cubic Al₂NiTi₃O (space group Fd3̄m, #227), (1 0 0)-oriented surface, 4 Ti termination above Ti
functional: r²SCAN
work function: 3.70 eV

chalcopyrite-ordered GaSb₀.₅As₀.₅, C-on-As substitution
functional: r²SCAN+rVV10 with HSE06 band edges
transition level above valence band (0/-1): 0.01 eV
transition level below conduction band (0/-1): 1.05 eV

cubic LaB₆ (space group Pm3̄m, #221), (1 0 0)-oriented surface, B termination above 4 B
functional: r²SCAN
work function: 3.70 eV
experimental value: work function = 2.68 eV (single crystal, (100) face, 300 K, field-emission retarding potential)

beta-Ga₂O₃ (space group C2/m, #12), defect pair of a Sn-on-Ga substitution and a F-on-O substitution
functional: r²SCAN
transition level above valence band (+2/0): 2.91 eV

YbAuIn (space group P-62m), dilute Bi solute
functional: r²SCAN
remark: it replaces Au; with a chemical potential of -1.16 eV for the replaced atom
heat of solution from its element: -0.62 eV

FeAsS (space group P21/c)
functional: r²SCAN
formation energy: -0.36 eV per atom

monoclinic Ba₂GeAs₂ (space group P2₁/c, #14), (0 0 1)-oriented surface, Ge termination above Ba
functional: r²SCAN+rVV10
surface energy: 0.64 J/m²

orthorhombic Ga₆Ca₅O₁₄ (space group Cmc2₁, #36), (1 0 0)-oriented surface, CaGa₂O₄ termination above 2 O, from the bulk band edges
functional: HSE
electron affinity: 2.86 eV